La2N (P-3m1) by DFT (PBEsol) (remark: without LO-TO splitting) -> highest optical phonon frequency at Γ 352 cm-1
AuGdSTe (R-3m) by r2SCAN+D3(BJ) (remark: without LO-TO splitting) -> highest optical phonon frequency at Γ 276 cm-1
CMo2Si2Sr (P4/mmm) by DFT (r2SCAN) (remark: without LO-TO splitting) -> highest optical phonon frequency at Γ 541 cm-1
LiSScSe (R3m) by DFT (PBEsol) (remark: without LO-TO splitting) -> highest optical phonon frequency at Γ 433 cm-1
Te3Y4 (R-3m) by DFT (r2SCAN) (remark: without LO-TO splitting) -> highest optical phonon frequency at Γ 182 cm-1
Al2Ba2GeSiZn4 (Amm2), uniaxial strain ∥ [001]: -0.75% by PET-MAD-S 1.6 (machine-learned potential) (remark: without LO-TO splitting) -> highest optical phonon frequency at Γ 336 cm-1
γ-gallium selenide, +4.5% [11-20]/[1-100] shear strain by HSE06+D3 (remark: without LO-TO splitting) -> highest optical phonon frequency at Γ 311 cm-1 [observed: unstrained GaSe (γ, R3m): highest zone-centre phonon 307.4 cm⁻¹ (single crystal, 298 K, A1 mode, Raman scattering)]
MgPd3Sc2 (P4/mmm), under an applied pressure of 10 GPa by hybrid DFT (HSE06) (remark: without LO-TO splitting) -> highest optical phonon frequency at Γ 319 cm-1
GaH6PbTl (P3m1) by hybrid DFT (HSE06) (remark: without LO-TO splitting) -> highest optical phonon frequency at Γ 1577 cm-1
Ta2Ni4Al3Ga3 (I4/mmm) by DFT (PBEsol) (remark: without LO-TO splitting) -> highest optical phonon frequency at Γ 329 cm-1
Fr4Na4SeTe3 (I4mm) by PET-MAD-S 1.6 (machine-learned potential) (remark: without LO-TO splitting) -> highest optical phonon frequency at Γ 186 cm-1
FLaTe (R-3m) by DFT (PBEsol) (remark: without LO-TO splitting) -> highest optical phonon frequency at Γ 351 cm-1
FeInZr2 (P4/mmm) by DFT (r2SCAN) (remark: doubtful: it relaxed to a cell whose proportions differ from the given one's by over 8%; without LO-TO splitting) -> highest optical phonon frequency at Γ 202 cm-1
wurtzite ZnTe (P63mc), +1.12% shear strain between [1-100] and [11-20] by DFT (PBEsol) (remark: without LO-TO splitting) -> highest optical phonon frequency at Γ 184 cm-1 [observed: unstrained ZnTe (zinc blende, F-43m): highest zone-centre phonon 177 cm⁻¹ (single crystal, 300 K, off-resonance Raman)]
NaRhS2 (P-3m1), under uniaxial strain of +2% in the [11-20] direction, other dimensions fixed by DFT (PBEsol) (remark: without LO-TO splitting) -> highest optical phonon frequency at Γ 322 cm-1
AlCl2GaO2 (Pmm2), with the lattice vectors of AlInO2Cl2 by HSE06+D3 (remark: without LO-TO splitting) -> highest optical phonon frequency at Γ 660 cm-1
Cu2AgZn (P4/mmm) by MACE-MPA-0 (machine-learned potential) (remark: without LO-TO splitting) -> highest optical phonon frequency at Γ 192 cm-1
MgPSbSn (I212121) by DFT (PBEsol) (remark: without LO-TO splitting) -> highest optical phonon frequency at Γ 329 cm-1
O8P2SrTi (C2/m) by r2SCAN+D3(BJ) (remark: without LO-TO splitting) -> highest optical phonon frequency at Γ 1201 cm-1
AlCu2Mg8Zn (P422), uniaxial strain ∥ [001]: -1% by DFT (PBEsol) (remark: without LO-TO splitting) -> highest optical phonon frequency at Γ 307 cm-1
Al4As3In2P3 (P3m1), +1% biaxial strain parallel to (0001) by DFT (r2SCAN) (remark: without LO-TO splitting) -> highest optical phonon frequency at Γ 455 cm-1
CoCu2NPd (P4/mmm) by DFT (r2SCAN) (remark: doubtful: the run may have ended in a false, metastable or unconverged electronic or spin state; without LO-TO splitting) -> highest optical phonon frequency at Γ 682 cm-1
AuInN2Zr4 (P-6m2) by MACE-MPA-0 (machine-learned potential) (remark: without LO-TO splitting) -> highest optical phonon frequency at Γ 421 cm-1
AgPtW (P4/nmm) by PET-OMat-S (machine-learned potential) (remark: without LO-TO splitting) -> highest optical phonon frequency at Γ 201 cm-1